formula, space group, case, theory, remark, result, measured
InAg₂Ca, "Fm3̄m, #225", 6 GPa, r²SCAN-L, -, density of states N(E) averaged over approximately EF ± 0.2 eV 0.424 states/eV per atom; ⟨vF⟩ 7.943 10⁵ m/s, -
ZnRh₃Sr₂, "R3̄m, #166", -, HSEsol, -, density of states N(E) averaged over approximately EF ± 0.2 eV 0.336 states/eV per atom, -
InAgTe₂, "P4̄m2, #115", -, PBEsol, without LO-TO splitting, maximum zone-center phonon frequency (no LO-TO splitting) 171 cm⁻¹, InAgTe2 (I-42d): highest zone-centre phonon = 168 cm⁻¹ (far-infrared reflectivity)
Ga₂In₂YN₅, "Imm2, #44", -, PET-MAD-S 1.6+D3(BJ) (machine-learned potential), without LO-TO splitting, maximum zone-center phonon frequency (no LO-TO splitting) 665 cm⁻¹, -
V₃TaSi₂C₂, "P3m1, #156", -, MACE-MPA-0 (machine-learned potential), -, E_form -0.52 eV atom⁻¹, -
InAlY₂Br₈, "P1̄, #2", -, HSE06, -, theoretical Eg (direct) 2.482 eV, -
AgCuAl4, P4/mmm, -, r2SCAN, -, density of states N(E) averaged over approximately EF ± 0.2 eV 0.240 states/eV per atom, -
PtTiSi, "F4̄3m, #216", (110)-plane biaxial strain: +2%, LDA, -, energy relative to the unstrained structure 11.74 meV/atom; direction-averaged in-plane stress σip (positive for tension) 5.884 GPa, -
RbZnSb, P63/mmc, -, PBEsol, -, conduction-band effective mass 0.05 mₑ, -
Zn₂BeCdS₄, "P3m1, #156", applied [11̄00]–[0001] shear of +6.75%, r2SCAN, -, theoretical band gap 2.31 eV, -
Cd2HgMgSe4, Pmm2, -, evGW0@r²SCAN, -, theoretical band gap 1.46 eV, -
TiNb2Mo3, Cmmm, -, PBEsol, -, density of states N(E) averaged over approximately EF ± 0.2 eV 0.894 states/eV per atom; G_Hill 75.87 GPa; isotropic Young's modulus in the Voigt–Reuss–Hill (VRH) scheme 203.8 GPa; Drude plasma energy ħω_p averaged over directions 6.896 eV; directionally averaged resistivity–mean free path product 6.844 10⁻¹⁶ Ω m²; Poisson's ratio νH in the Hill approximation 0.343, -
BaNi3, R-3m, -2% uniaxial strain along [0001], LDA, -, density of states N(E) averaged over approximately EF ± 0.2 eV 0.835 states/eV per atom; ⟨vF⟩ 2.907 10⁵ m/s; energy relative to the unstrained structure 3.367 meV/atom; uniaxial stress σ (positive in tension) -2.781 GPa, -
HfZr3N4, Pmmm, -, PET-MAD-S 1.6 (machine-learned potential), -, bulk modulus 211 GPa, -
SnZnLi₂SeTe₃, "Cm, #8", -, r2SCAN, without LO-TO splitting, maximum zone-center phonon frequency (no LO-TO splitting) 351 cm⁻¹, -
InAsSSe₃, "P1, #1", -, HSE06, -, theoretical band gap 2.27 eV, -